{"compound": "Au4W", "space_group": "R-3m, #166", "method": "PET-OMat-S (machine-learned potential)", "compression modulus [GPa]": 156}
{"compound": "PtRh3Mo4", "space_group": "Cmm2, #35", "method": "r2SCAN", "volume per atom [Å^3/atom]": 15}
{"compound": "Sr4TeSe3", "space_group": "R-3m", "system": "on the lattice of Ba4TeSe3", "method": "r2SCAN", "theoretical E_gap [eV]": 2.5}
{"compound": "PoAlGaTe4", "space_group": "I-4", "method": "PET-MAD-S 1.6 (machine-learned potential)", "Hill-averaged shear modulus GH [GPa]": 16.70, "VRH-averaged elastic modulus E [GPa]": 38.47, "c11 [GPa]": 39.34, "c12 [GPa]": -2.12, "c13 [GPa]": 10.27, "c33 [GPa]": 59.38}
{"compound": "LiAgIn2SeS3", "space_group": "P1", "method": "r2SCAN", "formation enthalpy [eV atom⁻¹]": -0.9}
{"compound": "SnGe2SiSe8", "space_group": "P-4, #81", "method": "r2SCAN", "compression modulus [GPa]": 19}
{"compound": "In2B3AsBi4", "space_group": "R3m, #160", "method": "vdW-DF-cx", "N(E) within ~0.2 eV of EF [states/eV per atom]": 0.373}
{"compound": "HgZnSeS", "space_group": "Cc", "system": "+2.4% uniaxial strain along [010]", "method": "HSE06", "volume per atom [Å^3/atom]": 25}
{"compound": "CuZnInSe3", "space_group": "Cm", "method": "PBEsol", "formation enthalpy [eV atom⁻¹]": -0.5}
{"compound": "Ga2SbS4", "space_group": "I4/m, #87", "system": "(001)-plane biaxial strain: +2.4%", "method": "optB86b-vdW", "remark": "doubtful: a missing or small moment may come from starting with too little spin, or none", "N(E) within ~0.2 eV of EF [states/eV per atom]": 0.685}
{"compound": "In2NaCl3", "space_group": "Immm, #71", "method": "PET-MAD-S 1.6 (machine-learned potential)", "remark": "without LO-TO splitting", "highest Γ-point phonon frequency [1/cm]": 176}
{"compound": "MgRu2V", "space_group": "Fm-3m, #225", "system": "pressurized to 10 GPa", "method": "r2SCAN", "lattice parameter a [Å]": 5.954, "volumetric mass density [g/cm3]": 8.730, "mean distance to the closest neighbouring atom [Å]": 2.578, "mean Mg-site bond distance (CN = 8) [Å]": 2.578}
{"compound": "HgZnTeSe", "space_group": "Cm, #8", "method": "HSE06", "volume per atom [Å^3/atom]": 29}
{"compound": "famatinite-type Cu3SbSe4", "method": "r2SCAN", "lowest Γ-point phonon frequency excluding acoustic modes (imaginary reported as negative) [1/cm]": 60.38, "lattice thermal conductivity (κxx + κyy + κzz)/3 at 300 K [W/(m·K)]": 4.737, "in-plane (⊥ c) lattice thermal conductivity at 300 K [W/(m·K)]": 4.949, "c-axis phonon thermal conductivity κph at T = 300 K [W/(m·K)]": 4.312, "average κL at 300 K (isotopically pure) [W/(m·K)]": 4.774, "expt.": "thermal conductivity 3 W/(m K) (stannite type, 298 K), thermal conductivity 3 W/(m K), thermal conductivity 3.11 W/(m K) (polycrystal, 300 K, laser flash)"}
{"compound": "TaNi6In", "space_group": "P-6m2", "method": "SCAN+rVV10", "volume per atom [Å^3/atom]": 12}
{"compound": "Al4Ga3InLa2", "space_group": "Amm2, #38", "method": "SevenNet-l3i5 (machine-learned potential)", "lowest Γ-point phonon frequency excluding acoustic modes (imaginary reported as negative) [1/cm]": 38.76}
{"compound": "AlZn2CuTe4", "space_group": "I-42m, #121", "method": "r2SCAN", "static dielectric constant": 10}
{"compound": "KCs2At3", "space_group": "P-3m1, #164", "system": "lattice fixed to that of Rb2KAt3", "method": "PBEsol", "static dielectric constant": 5}
{"compound": "ZnBaOS", "space_group": "P6_3mc, #186", "method": "HSE06", "theoretical smallest direct gap [eV]": 3.627}
{"compound": "MoCoAl5", "space_group": "P4/mmm", "method": "PET-OMat-S (machine-learned potential)", "Hill-averaged shear modulus GH [GPa]": 66.64, "VRH-averaged elastic modulus E [GPa]": 171.4, "c11 [GPa]": 193.3, "c12 [GPa]": 98.81, "c13 [GPa]": 99.97, "c33 [GPa]": 220.2}
{"compound": "Sn3S2Se4", "space_group": "P3m1, #156", "system": "uniaxial strain ε = +1% along [0001]", "method": "optB88-vdW", "theoretical E_gap [eV]": 0.6}
{"compound": "CuO", "space_group": "F-43m, #216", "system": "uniaxial strain ε = -1.2% along [110]", "method": "MS2", "N(E) within ~0.2 eV of EF [states/eV per atom]": 1.146, "average electron speed at the Fermi level [10⁵ m/s]": 2.874}
{"compound": "Ag2CuMg4", "space_group": "R-3m, #166", "method": "PBEsol", "c33 [GPa]": 88.05, "c44 [GPa]": 22.07, "Voigt-Reuss-Hill Poisson ratio ν_VRH": 0.325, "vL (polycrystal) [km s⁻¹]": 4.338, "transverse wave speed cT in a polycrystalline solid [km s⁻¹]": 2.208, "Debye temperature (elastic) [K]": 277.5}
{"compound": "In2Pt3Zr2", "space_group": "R-3m, #166", "method": "r2SCAN", "formation enthalpy [eV atom⁻¹]": -0.8}
{"compound": "Ag2Y2Sr3O5Se2", "space_group": "I4/mmm, #139", "method": "r2SCAN", "theoretical smallest direct gap [eV]": 1.599}
{"compound": "In2Zn2CaBa", "space_group": "P-3m1, #164", "method": "HSE06", "lowest Γ-point phonon frequency excluding acoustic modes (imaginary reported as negative) [1/cm]": 62.07}
{"compound": "AlMnSi", "space_group": "I4/mmm, #139", "system": "lattice fixed to that of MnGaSi", "method": "HSE06", "N(E) within ~0.2 eV of EF [states/eV per atom]": 0.208}
{"compound": "TaMo3Au2", "space_group": "Amm2", "method": "PET-OMat-S (machine-learned potential)", "formation enthalpy [eV atom⁻¹]": 0.1}
{"compound": "W3Nb2Al", "space_group": "P2/m, #10", "method": "HSEsol", "theoretical E_gap [eV]": 0.0}
{"compound": "Ba3PCl3", "space_group": "Pm-3m, #221", "method": "GLLB-SC", "conduction-band effective mass [m₀]": 0.49}
{"compound": "YSr2SbO6", "space_group": "C2/m, #12", "method": "HSE06", "formation enthalpy [eV atom⁻¹]": -2.8}
{"compound": "Si2Se", "space_group": "Cmcm, #63", "system": "pressurized to 2 GPa", "method": "rVV10", "lowest Γ-point phonon frequency excluding acoustic modes (imaginary reported as negative) [1/cm]": 63.70}